First-principles data

Crystal  Space group  Case  measured  Method  Remark  Result
ZrCo₆Ge₃Si₃  P-6m2  -  -  PBEsol  doubtful: the average over energy may be far from the value at the Fermi level itself, and can even change the other way  electronic density of states near the Fermi level (within about 0.4 eV) 0.688 states/eV per atom
IrPtNiAl₃  P4mm  -  -  PBE  -  electronic density of states near the Fermi level (within about 0.2 eV) 0.324 states/eV per atom
AgRu  Pmma  -  -  MACE-MPA-0 (machine-learned potential)  -  energy per atom referenced to the P-6m2 atomic arrangement 2.022 meV atom⁻¹
Cd₂Ti₂P₃Cl₃  C2/m  at 4.5 GPa  -  PBE+D3(BJ)  -  mean atomic volume 19 Å^3/atom
ordered Sc₀.₇₅Al₀.₂₅N  C2/m  -  -  PBE  doubtful: it includes the strain energy of another functional's geometry  formation energy -1.7 eV per atom
W6CdSnSe6  P-6  -  -  PET-OMat-S (machine-learned potential)  -  Hill shear modulus 21.32 GPa; Young's modulus (Voigt–Reuss–Hill average) 54.87 GPa; single-crystal elastic constant C11 42.54 GPa; single-crystal elastic constant C12 21.40 GPa; single-crystal elastic constant C13 28.32 GPa; single-crystal elastic constant C33 244.9 GPa
NaFeF₃  Cmcm  in the ferromagnetic phase  -  PBE0  -  total magnetic moment per atom 0.8 Bohr magnetons per atom
Li2TaNbO6  C2  -0.5% uniaxial strain along [010]  -  HSE06@PBE  -  calculated minimum vertical band gap 5.896 eV
Hg₂Mg₄Se₅Te  P3m1  -  -  SevenNet-l3i5 (machine-learned potential)  -  Hill shear modulus 14.24 GPa; Young's modulus (Voigt–Reuss–Hill average) 38.28 GPa; single-crystal elastic constant C11 61.89 GPa; single-crystal elastic constant C12 34.64 GPa; single-crystal elastic constant C13 27.75 GPa; single-crystal elastic constant C33 64.24 GPa
ZrWZn6  P4/mmm  -  -  LDA  -  mean atomic volume 14 Å^3/atom
Cd2STe  Cm  -  -  HSE06@PBE  -  calculated Eg 0.8 eV
BAs  P63/mmc  at 3 GPa  BAs (cubic, F-43m) at ambient pressure: Young's modulus = 388 GPa (single crystal); BAs (zinc blende, F-43m) at ambient pressure: shear modulus = 128 GPa (single crystal, from measured elastic constants)  rev-vdW-DF2  -  Hill shear modulus 46.85 GPa; Young's modulus (Voigt–Reuss–Hill average) 118.0 GPa; single-crystal elastic constant C11 369.7 GPa; single-crystal elastic constant C12 128.7 GPa; single-crystal elastic constant C13 4.32 GPa; single-crystal elastic constant C33 53.37 GPa
VMoN₂  P6₃/mmc  -  -  AM05  -  electronic density of states near the Fermi level (within about 0.2 eV) 0.294 states/eV per atom
CoZnTe₂  R3m  -  -  PBEsol  -  calculated Eg 0.0 eV
MgMnCl4  -  sheet  -  PBE  -  maximum local spin moment 4.453 μB
LiRuIn2  Fm-3m  -  volume = 16.69 Å³/atom (diffraction)  PET-MAD-S 1.6 (machine-learned potential)  -  mean atomic volume 17 Å^3/atom
H₂ZnO₂  -  2D sheet, under an in-plane biaxial strain of +2%  -  PET-OMat-S (machine-learned potential)  -  total energy per atom referenced to zero strain 3.838 meV atom⁻¹; average in-plane stress (tensile positive) 1.685 N/m
ZrPb₃S₈  -  2D sheet  -  PBE+rVV10L  -  CBM depth below vacuum 6.6 eV
Mo2SSe3  P-3m1  -1.5% biaxial strain in the (0001) plane  -  PBE+D3(BJ)  -  hole conductivity effective mass (directional harmonic mean) 1.132 mₑ; total energy per atom referenced to zero strain 6.810 meV atom⁻¹; mean in-plane normal stress in the tension-positive convention -3.735 GPa
LiFeO₂  P6₃mc  -  LiFeO2 (tetragonal, I41/amd): ordered moment = 4.5 μB (for Fe, 77 K)  PBE  not the ground state  spin polarisation near the Fermi level 14.04 %; maximum local spin moment 3.842 μB
beta-quartz GeO₂  P6₂22  at 4 GPa  GeO2 (amorphous, vitreous) at ambient pressure: density = 3.637 g/cm³ (298 K)  PBEsol  -  length of lattice vector a 5.264 Å; D_calc 3.683 g/cm3; volume change -4.261 %
SnSi₂O₆  C2  -  -  PBE  -  length of lattice vector a 9.363 Å; b 4.963 Å; lattice parameter c 5.765 Å; D_calc 3.358 g/cm3; ⟨dNN⟩ 1.669 Å; lattice angle β of the conventional cell 90.75 degrees
CsTlBr₃  Fm-3m  -  -  r²SCAN  -  D_calc 4.796 g/cm3; ⟨dNN⟩ 3.075 Å; length of lattice vector a 11.69 Å; mean first-shell distance at the Br site 2.772 Å
CdMgSSe  Pmm2  -  -  MACE-MPA-0 (machine-learned potential)  -  Hill shear modulus 15.81 GPa; Young's modulus (Voigt–Reuss–Hill average) 42.67 GPa; Poisson's ratio (Hill) 0.349; polycrystalline longitudinal elastic wave velocity vl 4.206 km/s; polycrystalline shear wave velocity 2.025 km/s; Debye temperature derived from elastic moduli 226.8 K
MgGeFe₄O₈  F-43m  in the ferromagnetic phase  -  HSE06  -  total magnetic moment per atom 1.3 Bohr magnetons per atom
marcasite-type RuTe2  Pnnm  +3.6% uniaxial strain along [100], other dimensions held  -  PET-MAD-S 1.6 (machine-learned potential)  -  total energy per atom referenced to zero strain 13.23 meV atom⁻¹; uniaxial tensile stress (negative in compression) 4.918 GPa
Li₂GeO₃  Cmc2₁  +1% (010) biaxial strain  unstrained Li2GeO3 (Cmc21): volume = 10.66 Å³/atom (diffraction)  r²SCAN  -  mean atomic volume 11 Å^3/atom
ordered Sn₁.₅Ge₀.₅SiN₄  Pm  -1.5% (001) biaxial strain  -  PET-OMAD-S (machine-learned potential)  -  total energy per atom referenced to zero strain 4.569 meV atom⁻¹; mean in-plane normal stress in the tension-positive convention -3.676 GPa
CrMoN2  Cm  -  -  PBE  -  electronic density of states near the Fermi level (within about 0.2 eV) 0.544 states/eV per atom; Fermi velocity averaged over the Fermi surface 3.859 10⁵ m/s
CdPbSSe  P3m1  -  -  HSE06@PBE  -  calculated Eg 1.6 eV
CrSbO₄  Cmcm  -  -  SCAN  not the ground state  hole conductivity effective mass (directional harmonic mean) 1.887 mₑ; maximum local spin moment 2.809 μB
ordered Mg₂Ge₀.₅Si₀.₅O₄  P3m1  ε_[0001] = +0.8%, uniaxial  -  PBEsol  -  mean atomic volume 11 Å^3/atom